Computed values

[r²SCAN+rVV10] Cu4ZrS4 (space group I-42m): volume = 18.1 Å3/atom
[HSE] 3R-YCuO₂: calculated Eg = 3.93 eV [experiment: YCuO2 (phase not stated): optical gap = 3.5 eV]
[r²SCAN+rVV10] YSb3Te6 (space group P21/m), neutral Te vacancy, Te-rich: E_form = 1.16 eV
[r²SCAN] Fe₈Ga (space group I4/mmm): ΔHf = -0.04 eV per atom
[the study of a defect (r²SCAN, along one configuration coordinate)] Ba3Y2O6 (space group I4/mmm), Mg on Y's site: full width at half-maximum (FWHM) of the defect-related PL band at 300 K = 0.66 eV, Huang-Rhys factor of the defect = 25.9
[r²SCAN] TiIrGe (space group Pnma), (210) slab (remark: on (210), O next to Ti, H to Ir and Ti): r2SCAN activation energy for dissociation of adsorbed H₂O = 0.39 eV, ETS for H₂O dissociation in r2SCAN = -0.597 eV
[r²SCAN+rVV10] CdAu₂GeTeSe₃ (space group Cm): volumetric mass density = 7.40 g/cc, E_hull (compound itself excluded from the hull) = 147 meV atom⁻¹, cohesive energy Ec = 3.12 eV per atom
[r²SCAN] Ca₄₇NiSn₁₆O₁₆ (space group Fmm2): bulk modulus B = 58 GPa
[r²SCAN+rVV10] CsTaN₂ (space group I4̄2d), (301) slab: E_surf = 1.79 J/m2
[r²SCAN] Hf₂CoP (space group P2₁/m), (100) slab, no spin: E_surf = 1.90 J/m2
[DFT-LDA] Ta₃Te₂ (space group I4/mmm): volume = 21.4 Å3/atom
[r²SCAN] Ca3Al2TiSi3O13F2 (space group P-1): ΔHf = -3.40 eV per atom
[r²SCAN] Np₂IrZnGe₂ (space group Pmc2₁): volumetric mass density = 11.89 g/cc, E_hull (compound itself excluded from the hull) = 17 meV atom⁻¹, cohesive energy Ec = 4.82 eV per atom, density of states at the Fermi level = 0.48 per eV per atom
[r²SCAN+rVV10] BaCu2Zn3 (space group P6/mmm), (11-20) surface: vacuum work function = 3.29 eV
[r²SCAN+U] NiAsO₃ (space group P3̄1m), (101̄3) slab: E_surf = 0.93 J/m2
[r²SCAN] PtBe₈Ge₇As₁₆ (space group I4̄), (112) slab: E_surf = 0.96 J/m2
[the study of adsorption in HSE06+D4 (starting from r²SCAN+rVV10's structures)] NiV₉O₁₅ (space group P1̄), (012̄) slab: adsorption energy E_ads of CO calculated using HSE06 with the D4 dispersion correction = -0.91 eV
[r²SCAN+rVV10] YbNiBi (space group F4̄3m): volumetric mass density = 11.08 g/cc, E_hull (compound itself excluded from the hull) = 68 meV atom⁻¹, cohesive energy Ec = 3.79 eV per atom, density of states at the Fermi level = 2.36 per eV per atom
[vdW-DF3-opt2] HfSnTe₄ (space group Cmc2₁): volumetric mass density = 7.18 g/cc, E_hull (compound itself excluded from the hull) = 45 meV atom⁻¹
[r²SCAN+U] Mg3Mn5O4(BO3)4 (space group P1): modulus of elasticity in shear = 66 GPa, elastic modulus = 169 GPa
[r²SCAN+rVV10] Ba₃(UO₂)₂(As₂O₇)(AsO₄)₂ (space group C2/c): net magnetic moment μ = 0.00 μB/atom
[an estimate of Ce³⁺'s light (r²SCAN+U ΔSCF and a learned potential's force constants)] SrAlSiN₃ (space group Cc): estimated Ce³⁺ Stokes shift = 0.53 eV, estimated spectral width of each of the two luminescence bands of trivalent cerium at 300 K = 288 meV
[r²SCAN+rVV10] Sn4SeBr6 (space group Cm): ΔHf = -0.73 eV per atom
[r²SCAN] boron trioxide (B₂O₃) (space group R3̄c): bulk modulus B = 15 GPa [experiment: B2O3 (Cmc21): bulk modulus = 169 GPa (powder, synchrotron X-ray diffraction in a diamond anvil cell)]